Computed values

## BaCaMn2O6 [P-62c]
r²SCAN results
formation energy: -2.57 eV atom⁻¹

## RbNaFe2O4 [I-4]
r²SCAN results
formation energy: -1.73 eV atom⁻¹

## trigonal Mg2CeC2 [P-3m1]
r²SCAN results
formation energy: -0.04 eV atom⁻¹

## orthorhombic gadolinium orthoferrite
r²SCAN results
formation energy: -2.76 eV atom⁻¹
measured: formation enthalpy = -1370 kJ/mol (compiled experimental thermochemistry)

## TlThF5 [P21/m]
r²SCAN results
formation energy: -3.71 eV atom⁻¹

## orthorhombic VRuO5 [Cmcm]
r²SCAN+U results
formation energy: -1.70 eV atom⁻¹

## Sc6WO12 [R-3]
r²SCAN results
formation energy: -3.56 eV atom⁻¹
measured: formation enthalpy = -6577.2 kJ/mol, or -3.5878 eV/atom

## monoclinic Ni3SrO6 [C2/m]
r²SCAN+U results
formation energy: -1.42 eV atom⁻¹

## TlV5S8 [C2/m]
PBEsol results
formation energy: -1.01 eV atom⁻¹

## orthorhombic BaCsBr3 [Pnma]
r²SCAN results
formation energy: -2.34 eV atom⁻¹

## monoclinic BiNa2O2Cl [P2/c]
HSE06+D3 results
formation energy: -1.58 eV atom⁻¹

## monoclinic Ru2ClF5 [C2]
r²SCAN+rVV10 results
formation energy: -1.66 eV atom⁻¹